Simulation summary

- HgZnSeSO8 (space group Pm): PBE+D3(BJ) (remark: doubtful) hole conductivity effective mass (directional harmonic mean) 1.786 m₀
- Si2SnC (space group P31m): DFT (r2SCAN) hole conductivity effective mass (directional harmonic mean) 0.274 m₀, Voigt–Reuss–Hill shear modulus 77.41 GPa, E_Hill 188.7 GPa, elastic stiffness c11 224.5 GPa, elastic stiffness c12 63.15 GPa, elastic stiffness c13 47.27 GPa
- CaFCl (space group P3m1): GLLB-SC hole conductivity effective mass (directional harmonic mean) 2.801 m₀
- La4HfZr2O12 (space group R-3): DFT-PBE hole conductivity effective mass (directional harmonic mean) 1.116 m₀
- RbK2AuO (space group P4/mmm): DFT-PBE (remark: doubtful: the gap is so narrow that the bands may be inverted) hole conductivity effective mass (directional harmonic mean) 1.518 m₀
- Li3AgH4F8 (space group R-3m): vdW-DF2 (remark: doubtful) hole conductivity effective mass (directional harmonic mean) 7.569 m₀
- SiC3 (space group Fmm2): GFN1-xTB (tight binding) hole conductivity effective mass (directional harmonic mean) 1.309 m₀, maximum zone-centre vibrational frequency of the computational cell 1052 cm⁻¹, mixing enthalpy (reference states: Si and C, both in space group I4/mmm) 475.4 meV/atom
- BaSrTiSnO6 (space group F-43m): LDA (VWN) (remark: doubtful) hole conductivity effective mass (directional harmonic mean) 1.024 m₀
- SnO (space group Pmn2_1), two-dimensional structure, 4 layers: PBE+D3(BJ) hole conductivity effective mass (directional harmonic mean) 1.781 m₀
- Mg4Si3GeN8 (space group P1): DFT-PBE hole conductivity effective mass (directional harmonic mean) 1.595 m₀, alloy formation enthalpy from the Pna21 parent compounds MgGeN2 and MgSiN2 4.205 meV/atom
- LaScNb2O8 (space group Cm): optB88-vdW hole conductivity effective mass (directional harmonic mean) 3.760 m₀
- ZnPS3 (space group C2/m), sheet, 1 layer: rev-vdW-DF2 hole conductivity effective mass (directional harmonic mean) 0.495 m₀
- As2Se3 (space group P21/c), sheet, 1 layer: DFT (LDA) hole conductivity effective mass (directional harmonic mean) 0.406 m₀
- Zn6P3I2Br (space group P31m): GLLB-SC (remark: doubtful) hole conductivity effective mass (directional harmonic mean) 0.286 m₀
- HfSSe (space group P3m1), sheet, 3 layers: DFT-PBE hole conductivity effective mass (directional harmonic mean) 0.211 m₀
- ordered AlP0.6As0.4 (space group R3m): DFT-PBE hole conductivity effective mass (directional harmonic mean) 0.306 m₀
- brucite MgH2O2 (space group P-3m1): optB86b-vdW hole conductivity effective mass (directional harmonic mean) 1.299 m₀
- LuSc5Ta2O14 (space group C2): DFT-PBEsol hole conductivity effective mass (directional harmonic mean) 1.786 m₀, alloy formation enthalpy from the C2221 parent compounds Lu3TaO7 and Sc3TaO7 -13.32 meV/atom
- 3R-MoS2 (space group R3m): LAK hole conductivity effective mass (directional harmonic mean) 0.703 m₀ [measured: MoS2 (2H, P63/mmc): hole mass 0.8 m_e (in the basal plane, 20 K, ARPES)]
- Al3InAsSb3 (space group R3m): DFT-PBEsol hole conductivity effective mass (directional harmonic mean) 0.154 m₀, Voigt–Reuss–Hill shear modulus 28.25 GPa, E_Hill 72.24 GPa, maximum zone-centre vibrational frequency of the computational cell 329.5 cm⁻¹, alloy formation enthalpy from the P-43m parent compounds In4AsSb3 and Al4AsSb3 6.452 meV/atom, Poisson's ratio (Hill) 0.279
- AlInGaSb3 (space group P1): DFT (r2SCAN) hole conductivity effective mass (directional harmonic mean) 0.124 m₀, alloy formation enthalpy from the Cc parent compounds In2GaSb3 and Al2GaSb3 1.801 meV/atom
- α-cristobalite SiO2 (space group P41212): DFT (r2SCAN) hole conductivity effective mass (directional harmonic mean) 1.872 m₀
- Sn4HfGe3N8 (space group Pm): mBJ hole conductivity effective mass (directional harmonic mean) 0.552 m₀
- Ti2GeSiO8 (space group C2): DFT-PBEsol hole conductivity effective mass (directional harmonic mean) 2.051 m₀, Voigt–Reuss–Hill shear modulus 16.59 GPa, E_Hill 38.53 GPa, maximum zone-centre vibrational frequency of the computational cell 1075 cm⁻¹, Poisson's ratio (Hill) 0.162, longitudinal sound velocity v_l (polycrystalline) 4.328 km s⁻¹
- Al3InP2As2 (space group P1): DFT (r2SCAN) hole conductivity effective mass (directional harmonic mean) 0.307 m₀, alloy formation enthalpy from the Cm parent compounds In2PAs and Al2PAs 10.43 meV/atom
- K4Mg4Sb3As (space group I4mm): DFT-PBEsol (remark: doubtful) hole conductivity effective mass (directional harmonic mean) 0.538 m₀
- BiSb3Se2Te4 (space group Cm), two-dimensional structure, 1 layer: GLLB-SC (remark: doubtful) hole conductivity effective mass (directional harmonic mean) 0.253 m₀
- ordered W0.5Mo0.5Se2 (space group Pmmn), two-dimensional structure, 4 layers: DFT (LDA) hole conductivity effective mass (directional harmonic mean) 0.902 m₀
- 1T-SnSe2 (space group P-3m1), sheet, 4 layers: PBE+D3(BJ) hole conductivity effective mass (directional harmonic mean) 1.115 m₀
- ordered Sc0.6In0.4N (space group R-3m): DFT (r2SCAN) hole conductivity effective mass (directional harmonic mean) 0.423 m₀
- HfPt2S6 (space group P-31m): SCAN hole conductivity effective mass (directional harmonic mean) 0.701 m₀
- ScInSiGeO7 (space group P1): DFT (LDA) (remark: doubtful) hole conductivity effective mass (directional harmonic mean) 2.086 m₀